According to DFT-r2SCAN, a HNSr(110) slab (I4mm, tetragonal) (13.2 Å thick film) has a theoretical band gap of 1.34 eV. According to DFT-HSE06, Cu4MnPd4 (I4/mmm, tetragonal) has a theoretical band gap of 0.00 eV. According to DFT-HSE06, an Ag2Br4Pb(110) slab (C2/m, monoclinic) (12.7 Å thick film) has a theoretical band gap of 3.44 eV. At the DD-RSH-CAM level, Al3As2InP2 (Pmm2, orthorhombic) shows a theoretical band gap of 1.93 eV. According to DFT-r2SCAN, an IMgO6Tl(11-20) slab (P312, trigonal) (10.4 Å thick film) has a theoretical band gap of 1.05 eV. According to r2SCAN+rVV10, a NiPt2Y3(100) slab (P21/m, monoclinic) (10.9 Å thick film) has a theoretical band gap of 0.00 eV. At the DFT-r2SCAN level, a (100) film of SrInP (about 7 Å thick (on the ordered crystal's own axes), with Ca for the outermost Sr) shows a theoretical band gap of 0.00 eV. At the DFT-HSE06 level, a BaGaIr2Sn(100) slab (P4/nmm, tetragonal) (4.4 Å thick film) shows a theoretical band gap of 0.00 eV. At the DFT-r2SCAN level, Al2CoCu (Cmme, orthorhombic) shows a theoretical band gap of 0.00 eV. According to DFT-HSE06, a N4Ti3V2(001) slab (C2/m, monoclinic) (18.6 Å thick film) has a theoretical band gap of 0.00 eV. According to DFT-HSE06, the (11-20) surface of Ru5RhPt2 (P3m1) (4.1 Å film) has a theoretical band gap of 0.00 eV. According to BLYP, a Hf2RhRu(110) slab (P4/mmm, tetragonal) (4.5 Å thick film) has a theoretical band gap of 0.00 eV. At the DFT-HSE06 level, a (10-10) slab of NbNi2TiZn2 (~15 Å thick) shows a theoretical band gap of 0.00 eV. According to HISS, Pb7RuSn (P-6, hexagonal) has a theoretical band gap of 0.00 eV. At the DFT-HSE06 level, Fr4ZrTe4 (Fmm2) shows a theoretical band gap of 2.87 eV. At the DFT-r2SCAN level, Ag3FS2SeTe (Cm, monoclinic) shows a theoretical band gap of 1.16 eV. At the DFT-PBEsol level, AlNiRu2SiTi (I4mm, tetragonal) shows a theoretical band gap of 0.00 eV. According to HSE12, a GaMg2(10-10) slab (R32, rhombohedral) (6.2 Å thick film) has a theoretical band gap of 0.00 eV. At the DFT-r2SCAN level, a barium zinc oxysulfide(11-20) slab (P3m1, trigonal) (6.0 Å thick film) shows a theoretical band gap of 2.88 eV. Experiment gives bulk BaZnOS (Cmcm) a band gap of 3.9 eV (powder, diffuse reflectance). At the HISS level, an AgAuMg2(110) slab (Fm-3m, cubic) (18.5 Å thick film) shows a theoretical band gap of 0.00 eV. According to DFT-PBEsol, a CdPbSe4Zn2(100) slab (I-4, tetragonal) (12.2 Å thick film) (remark: doubtful: the cells may differ in a second way, such as a distortion that only some of them made, so their differences needn't come from the stated change) has a theoretical band gap of 0.92 eV. According to HSE03, a B2Ba2CdO6(100) slab (C2/m, monoclinic) (8.5 Å thick film) has a theoretical band gap of 3.83 eV. At the HISS level, TaTi3W4 (Cmm2, orthorhombic) shows a theoretical band gap of 0.00 eV. According to HISS, a (001) slab of BaMgS2 (about 9 Å thick, orientation given in the ordered crystal's axes, with calcium in place of the outermost barium) has a theoretical band gap of 3.64 eV.